{"formula": "monoclinic CuSbCl4", "sg": "P2/m, #10", "xc": "HSE06", "calculated smallest direct gap [eV]": 1.771}
{"formula": "tetragonal Sc2TaBiO8", "sg": "I-4, #82", "xc": "PBE0", "calculated smallest direct gap [eV]": 3.906}
{"formula": "tetragonal ordered Ba0.5Sr0.5F2", "sg": "P4/mmm, #123", "case": "-1% biaxial strain in the (100) plane", "xc": "HSE06", "calculated smallest direct gap [eV]": 8.623}
{"formula": "cubic barium zirconium oxide", "case": "-0.75% biaxial strain in the (001) plane", "xc": "LDA", "calculated smallest direct gap [eV]": 3.282, "experiment": "unstrained BaZrO3 (cubic perovskite, Pm-3m): smallest direct gap = 5.3 eV (Gamma-Gamma)"}
{"formula": "orthorhombic Rb2Pd3Se4", "sg": "Fddd, #70", "case": "+1% uniaxial strain along [010]", "xc": "PBEsol", "calculated smallest direct gap [eV]": 0.978}
{"formula": "ordered In0.75Ga0.25Se0.75S0.25", "case": "sheet, +2.4% biaxial strain in its plane", "xc": "HSE06@PBE", "calculated smallest direct gap [eV]": 2.262}
{"formula": "orthorhombic In2GaAs3", "sg": "Imm2, #44", "case": "on the lattice of In2GaP3", "xc": "PW91", "calculated smallest direct gap [eV]": 0.580}
{"formula": "rutile germanium(IV) oxide", "sg": "P42/mnm, #136", "xc": "HSE06@PBE", "calculated smallest direct gap [eV]": 2.953, "experiment": "band gap = 4.6 eV (rutile)"}
{"formula": "monoclinic Sr2ScNbO6", "sg": "C2/c, #15", "xc": "vdW-DF-cx", "calculated smallest direct gap [eV]": 3.002}
{"formula": "orthorhombic CaTi2O5", "sg": "Pmmn, #59", "case": "at 5 GPa", "xc": "PBE+rVV10L", "calculated smallest direct gap [eV]": 2.995}
{"formula": "rutile tin(IV) oxide", "sg": "P42/mnm, #136", "xc": "optB86b-vdW", "calculated smallest direct gap [eV]": 1.062, "experiment": "band gap = 3.6 eV (300 K, optical)"}
{"formula": "CdZnSe2", "sg": "P3m1", "xc": "PBE", "calculated smallest direct gap [eV]": 0.743, "experiment": "CdZnSe2 (alloy, F-43m): band gap = 2.1 eV (experimental value quoted from Adachi's 2009 compilation)"}
{"formula": "hexagonal PbZnS2", "sg": "P-6m2, #187", "case": "at 0.5 GPa", "xc": "PBE0@PBE", "calculated smallest direct gap [eV]": 2.448}
{"formula": "As2STe2", "sg": "Cm", "xc": "revTPSS", "calculated smallest direct gap [eV]": 0.421}
{"formula": "rhombohedral ordered Mg0.5Cd0.5S0.5Se0.5", "sg": "R3m, #160", "xc": "HSE06", "calculated smallest direct gap [eV]": 2.147}
{"formula": "cubic sodium tetraselenoantimonate", "xc": "HSE06@PBE", "calculated smallest direct gap [eV]": 1.861}
{"formula": "YLuZr2O7", "sg": "Imma", "xc": "BLYP", "calculated smallest direct gap [eV]": 2.700}
{"formula": "SbB2N3", "sg": "P63/mcm", "xc": "GW (G0W0@PBE)", "calculated smallest direct gap [eV]": 0.967}
{"formula": "SnSiO4", "sg": "Cmmm", "case": "+0.8% biaxial strain in the (001) plane", "xc": "LDA", "calculated smallest direct gap [eV]": 1.824}
{"formula": "BaPbTiSnO6", "sg": "F-43m", "case": "+2.4% uniaxial strain along [001]", "xc": "HSEsol", "calculated smallest direct gap [eV]": 4.125}
{"formula": "WMoSe2Te2", "sg": "P-6m2", "case": "+1.5% uniaxial strain along [1-100]", "xc": "LAK", "calculated smallest direct gap [eV]": 0.569}
{"formula": "orthorhombic ordered Mg0.6Zn0.4S", "sg": "Immm, #71", "xc": "HSE06@PBE", "calculated smallest direct gap [eV]": 2.357}
{"formula": "monoclinic MgZn2Te3", "sg": "Cm, #8", "case": "+2% uniaxial strain along [100]", "xc": "PBEsol+D3(BJ)", "calculated smallest direct gap [eV]": 1.181}
{"formula": "monoclinic ordered WS1.5Se0.5", "sg": "Cm, #8", "case": "-2% biaxial strain in the (100) plane", "xc": "LDA", "calculated smallest direct gap [eV]": 1.324}
{"formula": "rhombohedral ScZnInO4", "sg": "R3m, #160", "xc": "PBEsol", "calculated smallest direct gap [eV]": 1.688}
{"formula": "hexagonal ordered W0.25Mo0.75Te2", "sg": "P-6m2, #187", "case": "+2% uniaxial strain along [0001]", "xc": "rev-vdW-DF2", "calculated smallest direct gap [eV]": 0.971}
{"formula": "NaLiO8Cl2", "sg": "Amm2", "case": "-1.2% biaxial strain in the (100) plane", "xc": "HSE03", "calculated smallest direct gap [eV]": 7.459}
{"formula": "trigonal ordered Mo0.5W0.5Se2", "sg": "P-3m1, #164", "case": "+1.2% uniaxial strain along [11-20]", "xc": "HSE06@PBE", "calculated smallest direct gap [eV]": 1.900, "experiment": "unstrained Mo0.5W0.5Se2 (alloy, P63/mmc): smallest direct gap = 1.56 eV (optical absorption at room temperature)"}
{"formula": "monoclinic ordered Mg0.2Zn0.8O", "sg": "C2/m, #12", "case": "+2.25% uniaxial strain along [001]", "xc": "HSE06@PBE", "calculated smallest direct gap [eV]": 3.527, "experiment": "Mg0.2Zn0.8O (alloy, Fm-3m): smallest direct gap = 4.73 eV (film, abstract says band gap)"}
{"formula": "tetragonal ordered Sc0.5In0.5N", "sg": "P4/mmm, #123", "case": "+1.12% shear strain between [100] and [001]", "xc": "GW (G0W0@PBE)", "calculated smallest direct gap [eV]": 1.458}
{"formula": "orthorhombic AlBN2", "sg": "Pmm2, #25", "case": "at 6 GPa", "xc": "PBE0", "remark": "doubtful: the step to a band edge, which was taken from another method's bands, may not hold here", "calculated smallest direct gap [eV]": 4.919}
{"formula": "hexagonal Sc2ZrN2S2", "sg": "P-6m2, #187", "xc": "LDA", "calculated smallest direct gap [eV]": 0.648}